DFT results

Crystal; Symmetry; System; Functional; V/N [Å³/atom]; lab value
PbFe2TeO6; Cmc21; -; r2SCAN+U; 13.3; -
CrVF7; Imma; -; r2SCAN+U+rVV10; 13.2; -
V3In; Pm-3n; -; PBEsol; 14.7; -
CrWF7; P42/mmc; -; r2SCAN+U+rVV10; 16.4; -
Cr8Ru16CuAl7; Fm-3m; -; r2SCAN; 13.1; -
VTlH; P21/m; -; r2SCAN; 14.9; -
PtSi2As4; R-3; -; r2SCAN+rVV10; 20.8; -
La2YCuO5; P31m; -; r2SCAN; 17.3; -
MnVBO4; Pnma; -; r2SCAN+U; 9.9; -
manganese(II) oxide; P21/c; -; r2SCAN+U; 13.9; MnO (Fm-3m): volume 11.02 Å³/atom (diffraction)
niobium oxyphosphate; C2221; -; r2SCANh; 11.0; NbPO5 (P4/n): volume 11.97 Å³/atom (298 K, diffraction)
Sr4CoP3; P21/m; -; r2SCAN; 28.1; -
AlGeBO5; Pnnm; -; r2SCAN; 9.7; -
Mn2AlSi; I4/mmm; -; r2SCAN; 12.9; -
RuN2; Pnnm; -; r2SCAN; 9.0; -
AgRuO(PO4); P212121; -; r2SCAN+rVV10; 11.6; -
YMn2Ge2; I4/mmm; -; r2SCAN; 18.1; -
Cu3GeO5; P-1; -; r2SCAN; 10.2; -
Ca2RuIn; R3m; -; r2SCAN; 26.6; -
YTaF8; P422; -; r2SCAN+rVV10; 11.2; -
MgBeSe2; I-42d; -; r2SCAN+rVV10; 21.1; -
Nb2Mn3Al; P63/mmc; -; r2SCAN; 14.8; -
NbFeSn4; P4/nbm; -; r2SCAN; 21.1; -
YCu3O6; P6/mmm; -; r2SCAN; 13.8; -
Mg4In2O7; P-1; -; r2SCAN; 10.8; -
Fe7RuO12; P1; -; r2SCAN+U; 10.2; -
CuGa; P-3m1; -; r2SCAN; 13.9; -
V4C; I41/amd; -; r2SCAN; 11.8; -
PdHf2O5; P-1; ISPIN = 1; r2SCAN; 12.0; -
BeGa2Te2; R-3m; -; r2SCAN+rVV10; 25.8; -
Cu5MoO4; P-1; -; r2SCAN; 11.5; -
Ru2Ag3As5; Cmc21; -; r2SCAN+rVV10; 17.2; -